DFT results

Task: estimate the HSE06 result for In4Al3Sb7 (space group R3m).
Answer: lattice constant a 4.514 Å, lattice constant c 77.46 Å, density 5.076 g/cm³, mean distance to the nearest neighbour 2.738 Å, shortest distance from In to its first shell of neighbours 2.793 Å and longest distance from In to its first shell of neighbours 2.835 Å

Q: What does PBE give for Rb5FeP2 (space group #194)?
A: The lattice constant a is 6.041 Å and the lattice constant c is 19.05 Å.

Task: estimate the HSE06+D3 result for BClBrI (space group P21/m) (-0.5% biaxial strain in the (010) plane).
Answer: lattice constant a 6.682 Å, lattice constant b 7.369 Å, lattice constant c 6.717 Å, density 2.889 g/cm³, mean distance to the nearest neighbour 1.866 Å and shortest distance from Cl to its first shell of neighbours 1.728 Å

Q: What does r²SCAN give for KRbSe2O8F2 (space group #1)?
A: The lattice constant a is 5.520 Å, the lattice constant b is 5.878 Å, the lattice constant c is 7.619 Å, the density is 3.253 g/cm³, the mean distance to the nearest neighbour is 1.746 Å and the shortest distance from Rb to its first shell of neighbours is 2.855 Å.

Q: What does r²SCAN give for PdAu2In6 (space group #12) (chemically ordered, Immm)?
A: The lattice constant a is 7.986 Å, the lattice constant b is 13.77 Å, the lattice constant c is 4.596 Å, the density is 9.536 g/cm³ and the mean distance to the nearest neighbour is 2.784 Å.

Q: What does HSE06 give for HfTiGe2O8 (space group #44) (+0.75% (001) biaxial strain)?
A: The lattice constant a is 6.431 Å, the lattice constant b is 6.534 Å, the lattice constant c is 5.971 Å, the density is 6.614 g/cm³, the mean distance to the nearest neighbour is 1.902 Å and the shortest distance from Ge to its first shell of neighbours is 1.859 Å.

Task: estimate the r²SCAN result for InBi (space group #123) (pressurized to 4 GPa).
Answer: lattice constant a 3.332 Å, lattice constant c 4.977 Å, density 9.732 g/cm³, mean distance to the nearest neighbour 3.332 Å, shortest distance from Bi to its first shell of neighbours 3.332 Å and longest distance from Bi to its first shell of neighbours 3.427 Å

Task: estimate the PBEsol result for Ti4AlN3 (space group P63/mmc) (+1.2% biaxial strain in the (0001) plane).
Answer: lattice constant a 3.001 Å, lattice constant c 23.10 Å, density 4.801 g/cm³, mean distance to the nearest neighbour 2.175 Å, shortest distance from N to its first shell of neighbours 2.060 Å and longest distance from N to its first shell of neighbours 2.130 Å
Measurements on unstrained Ti4AlN3 (413 MAX phase, P63/mmc) find a density of 4.7 g/cm³. Measurements on unstrained Ti4AlN3 (hexagonal, P63/mmc) find a = 2.991, c = 23.4 Å.

Task: estimate the HSE06+D3 result for C3H5AuClN (space group #11) (pressurized to 8 GPa).
Answer: lattice constant a 3.767 Å, lattice constant b 5.630 Å, lattice constant c 9.730 Å, density 4.657 g/cm³, mean distance to the nearest neighbour 1.280 Å and shortest distance from C to its first shell of neighbours 1.082 Å
In the lab, C3H5AuClN (P21/m) shows a = 4.463, b = 6.301, c = 10.063 Å (single crystal, 203 K, single-crystal X-ray diffraction, on the paper's own axes).

Task: estimate the r²SCAN result for epsilon1-Cu3Ge (uniaxial [010] strain of +1.6%).
Answer: lattice constant a 4.161 Å, lattice constant b 5.322 Å, lattice constant c 4.497 Å, density 8.781 g/cm³, mean distance to the nearest neighbour 2.566 Å and shortest distance from Ge to its first shell of neighbours 2.564 Å
When Cu3Ge (Pmmn) is measured, a = 4.2 Å (on the paper's own axes).

Q: What does r²SCAN give for Sr2Cu3O5 (space group #65) (uniaxial [100] strain of +1.6%)?
A: The lattice constant a is 3.978 Å, the lattice constant b is 19.17 Å, the lattice constant c is 3.469 Å, the density is 5.597 g/cm³, the mean distance to the nearest neighbour is 2.040 Å and the shortest distance from Cu to its first shell of neighbours is 1.876 Å.
Experimentally, Sr2Cu3O5 (Cmmm) has a = 3.929 Å (290 K, powder X-ray diffraction, on the paper's own axes).

Task: estimate the r²SCAN result for Cu2GeS3 (space group #44) (+1.5% (001) biaxial strain).
Answer: lattice constant a 3.802 Å, lattice constant b 11.27 Å, lattice constant c 5.180 Å, density 4.427 g/cm³, mean distance to the nearest neighbour 2.255 Å and shortest distance from Cu to its first shell of neighbours 2.279 Å
As measured, unstrained Cu2GeS3 (tetragonal) has a density of 4.43 g/cm³ (300 K, low-temperature allotrope).

Task: estimate the r²SCAN result for Y2CuAgSe4 (space group Pm) (+1.2% biaxial strain in the (001) plane).
Answer: lattice constant a 6.678 Å, lattice constant b 4.200 Å, lattice constant c 7.135 Å, density 5.519 g/cm³, mean distance to the nearest neighbour 2.587 Å and shortest distance from Ag to its first shell of neighbours 2.585 Å

Task: estimate the PBEsol result for RuCu5 (space group Cmmm) (at 5 GPa).
Answer: lattice constant a 3.639 Å, lattice constant b 10.49 Å, lattice constant c 3.609 Å, density 10.09 g/cm³, mean distance to the nearest neighbour 2.492 Å and mean distance from the Ru site to its 12 nearest neighbours 2.547 Å

Q: What does rVV10 give for C15H15N3O2 (space group P-1) (at 2 GPa)?
A: The lattice constant a is 7.951 Å, the lattice constant b is 8.024 Å, the lattice constant c is 10.59 Å, the density is 1.565 g/cm³, the mean distance to the nearest neighbour is 1.147 Å and the shortest distance from H to its first shell of neighbours is 1.035 Å.
When C15H15N3O2 (P-1) is measured, a = 8.252, b = 8.511, c = 11.23 Å (single crystal, 120 K, single-crystal X-ray diffraction, on the paper's own axes).

Q: What does r²SCAN give for MgLa3N (space group Pmmm)?
A: The lattice constant a is 3.705 Å, the lattice constant b is 5.171 Å, the lattice constant c is 7.348 Å, the density is 5.366 g/cm³, the mean distance to the nearest neighbour is 2.788 Å and the shortest distance from N to its first shell of neighbours is 2.559 Å.

Task: estimate the HSE06+D3 result for beta-KrF2 (space group #136) (pressurized to 1 GPa).
Answer: lattice constant a 4.537 Å, lattice constant c 5.693 Å, density 3.451 g/cm³, mean distance to the nearest neighbour 1.874 Å, shortest distance from Kr to its first shell of neighbours 1.874 Å and longest distance from Kr to its first shell of neighbours 1.874 Å
As measured, KrF2 (P42/mnm) at ambient pressure has a = 4.585, c = 5.827 Å (193 K). As measured, KrF2 (solid) at ambient pressure has a density of 3.24 g/cm³ (tetragonal, calculated from lattice constants, X-ray).

Task: estimate the PBEsol result for CoNiInSb (space group #51) (-1.5% (100) biaxial strain).
Answer: lattice constant a 5.087 Å, lattice constant b 3.890 Å, lattice constant c 6.693 Å, density 8.882 g/cm³, mean distance to the nearest neighbour 2.542 Å and shortest distance from Ni to its first shell of neighbours 2.544 Å

Q: What does r²SCAN give for Tl3GaAlSb5 (space group #44)?
A: The lattice constant a is 4.564 Å, the lattice constant b is 4.565 Å, the lattice constant c is 32.53 Å, the density is 6.462 g/cm³, the mean distance to the nearest neighbour is 2.770 Å and the shortest distance from Ga to its first shell of neighbours is 2.707 Å.

Task: estimate the r²SCAN result for HfNiGa (space group #189).
Answer: lattice constant a 6.815 Å, lattice constant c 3.375 Å, density 11.26 g/cm³, mean distance to the nearest neighbour 2.549 Å, shortest distance from Ga to its first shell of neighbours 2.450 Å and longest distance from Ga to its first shell of neighbours 2.556 Å

Task: estimate the PBEsol result for CrPt6Bi (space group #123).
Answer: lattice constant a 3.963 Å, lattice constant c 8.108 Å, density 18.67 g/cm³ and mean distance to the nearest neighbour 2.741 Å

Q: What does r²SCAN give for InAl5P3Sb3 (space group #156)?
A: The lattice constant a is 4.149 Å, the lattice constant c is 20.58 Å, the density is 3.831 g/cm³ and the mean distance to the nearest neighbour is 2.487 Å.

Task: estimate the r²SCAN result for Pd2AuMg (space group P42/mmc) (+1% uniaxial strain along [110]).
Answer: lattice constant a 6.519 Å, lattice constant c 6.020 Å, density 11.27 g/cm³, mean distance to the nearest neighbour 2.719 Å, shortest distance from Pd to its first shell of neighbours 2.685 Å and longest distance from Pd to its first shell of neighbours 3.362 Å

Q: What does r²SCAN give for MgZn2 (space group #15) (+1% (001) biaxial strain)?
A: The lattice constant a is 8.560 Å, the lattice constant b is 4.791 Å, the lattice constant c is 5.753 Å, the density is 5.214 g/cm³, the mean distance to the nearest neighbour is 2.727 Å and the shortest distance from Zn to its first shell of neighbours is 2.689 Å.
Measurements on unstrained MgZn2 (η', distorted Ni2In (B8_2) type, P21/m) find a density of 4.34 g/cm³ (density from lattice constants, precipitate in Al-Zn-Mg alloy, electron diffraction).